| crystal | symmetry | system | theory | remark | result | experimental value |
|---|---|---|---|---|---|---|
| As1 Nb4 P3 | P1 | - | DFT (PBE) | - | ΔHf -0.95 eV per atom | - |
| 4H-ZnS | - | -0.8% biaxial strain in the (10-10) plane | DFT (PBEsol) | - | harmonic mean of the directional hole effective masses 0.394 m_e; strain energy Es 1.338 meV per atom; average in-plane stress (σxx + σyy)/2 (tensile > 0) -1.070 GPa | unstrained ZnS (phase not stated): hole mass 0.58 m_e |
| cassiterite (SnO2) | - | - | DFT-LDA | - | volume 11.9 Å3/atom | volume 11.92 Å³/atom (diffraction) |
| B3 C1 Ti4 | Pm | +2.4% biaxial strain in the (001) plane, other dimensions held | PET-OMAD-S (machine-learned potential) | - | strain energy Es 18.04 meV per atom; average in-plane stress (σxx + σyy)/2 (tensile > 0) 11.47 GPa | - |
| LiGaW2O8 | P2/c | +4.5% shear strain between [001] and [010] | PBEsol0 | - | calculated direct gap Eg,dir 5.454 eV | - |
| Co1 Fe2 Ni1 | Pmmm | - | MACE-MPA-0 (machine-learned potential) | - | VRH shear modulus G 50.37 GPa; Hill Young's modulus EH 135.6 GPa; ν_VRH 0.346; isotropic aggregate VP 5.080 km s⁻¹; aggregate shear-wave velocity VS 2.465 km s⁻¹; Debye temperature from elastic wave velocities 365.5 K | - |
| TaN | P63mc | - | DFT (PBEsol) | - | density 12.64 g cm⁻³; average nearest-neighbor distance ⟨dNN⟩ 1.968 Å; unit cell dimension a 3.124 Å; cell length c 6.060 Å; shortest distance between tantalum and a neighbouring atom 1.968 Å | TaN (phase not stated): density 14.4 g/cm³ |
| As1 Mn1 Sb1 V1 | P3m1 | at 2 GPa | DFT (PBEsol) | - | average DOS within approximately ±0.2 eV of the Fermi level 0.793 states/eV per atom; average vF 2.222 10⁵ m/s; spin polarization near the Fermi level -13.29 %; maximum atom-resolved spin moment 2.554 μB | - |
| C2 N3 Nb3 Ta2 | Amm2 | +1% biaxial strain in the (001) plane | PET-MAD-S 1.6 (machine-learned potential) | - | strain energy Es 4.489 meV per atom; average in-plane stress (σxx + σyy)/2 (tensile > 0) 6.220 GPa | - |
| W2Se3Te | P3m1 | at 4 GPa | mBJ | - | harmonic mean of the directional hole effective masses 0.838 m_e | - |
| In3GaScN5 | R3m | - | PET-OMat-S (machine-learned potential) | - | VRH shear modulus G 55.31 GPa; Hill Young's modulus EH 145.1 GPa; C11 214.4 GPa; C12 89.19 GPa; C13 74.77 GPa; C33 247.3 GPa | - |
| OsSb2 | Pnnm | - | HSE06 hybrid DFT | - | calculated direct gap Eg,dir 1.341 eV | - |
| Ge1 N2 O1 Si1 | P2_1 | +1% uniaxial strain along [010] | optB88-vdW | - | calculated direct gap Eg,dir 3.698 eV | - |
| Ca2 Cl5 Ge1 Hf2 | Immm | - | DFT (PBE) | doubtful: it relaxed to a cell whose proportions differ from the given one's by over 8% | ΔHf -1.51 eV per atom | - |
| Bi4 Ge1 Sn1 Te8 | - | free-standing 2D crystal, +2.4% biaxial strain in its plane | HSE06@PBE | - | calculated direct gap Eg,dir 1.216 eV | - |
| monoclinic AlNbO4 | C2/m | -2.4% uniaxial strain along [100] | LAK | - | strain energy Es 5.516 meV per atom; uniaxial tensile stress (negative in compression) -5.813 GPa | - |
| As1 Nb1 P1 Ta1 | Imm2 | - | BLYP | - | average DOS within approximately ±0.2 eV of the Fermi level 0.153 states/eV per atom; average vF 3.341 10⁵ m/s | - |
| Ga1 In1 N10 Sc8 | P-1 | - | MACE-MPA-0 (machine-learned potential) | - | lowest ω_opt(Γ) (< 0 if imaginary) 100.9 cm-1 | - |
| Mo1 Si2 Ti1 | P2_1/m | - | DFT (PBEsol) | - | average DOS within approximately ±0.2 eV of the Fermi level 0.550 states/eV per atom | - |
| cubic PdS2 | - | - | DFT (PBEsol) | - | density 5.659 g cm⁻³; average nearest-neighbor distance ⟨dNN⟩ 2.194 Å; unit cell dimension a 5.850 Å; ⟨dNN⟩ (S site, 4-fold coordination) 2.372 Å | PdS2 (Pbca): density 4.91 g/cm³ |
| Ge1 Si7 | P-43m | +2.4% biaxial strain in the (001) plane | DFT (PBEsol) | - | volume 20.9 Å3/atom | - |
| L1₂-ordered Pt3Ag | - | - | PW91 | doubtful | average vF 3.773 10⁵ m/s | - |
| Br1 K1 La1 N1 | R3m | +0.8% biaxial strain in the (11-20) plane | DFT (PBEsol) | without LO-TO splitting | highest-frequency Γ mode without LO–TO splitting 369 cm-1 | - |
| N1 Ti1 | - | -1% uniaxial strain along [110] | DFT (PBE) | - | volume 9.6 Å3/atom | unstrained N1 Ti1 (Fm-3m): volume 9.49 Å³/atom (diffraction) |
| Ag1 H6 Tl1 Zn2 | P4/mmm | at 5 GPa | DFT (PBEsol) | - | average DOS within approximately ±0.2 eV of the Fermi level 0.099 states/eV per atom | - |
| N2 Sc1 Y1 | P3m1 | +2% uniaxial strain along [0001] | DFT (PBE) | doubtful: the gap is so narrow that the bands may be crossed or inverted | calculated band gap 0.06 eV | - |
| RbNaO8I2 | R-3m | - | revPBE+D3(BJ) | - | average electron effective mass 0.65 m_e | - |
| In1 Sb1 Se2 Te1 | R3m | - | DFT-LDA | without LO-TO splitting | highest-frequency Γ mode without LO–TO splitting 191 cm-1 | - |
| O6 Pb2 Sn1 Ti1 | P4/mmm | - | DFT-LDA | - | calculated band gap 1.79 eV | - |
| Hf1 O6 Pb2 Ti1 | Pmm2 | - | SevenNet-0 (machine-learned potential) | without LO-TO splitting | highest-frequency Γ mode without LO–TO splitting 686 cm-1 | - |
| C1 Mo1 N5 Nb5 | P3m1 | at 8 GPa | r2SCAN meta-GGA | - | average DOS within approximately ±0.4 eV of the Fermi level 0.463 states/eV per atom | - |
| ScTi3C4 | Cmmm | -3% biaxial strain in the (010) plane | DFT (PBEsol) | - | volume 9.9 Å3/atom | - |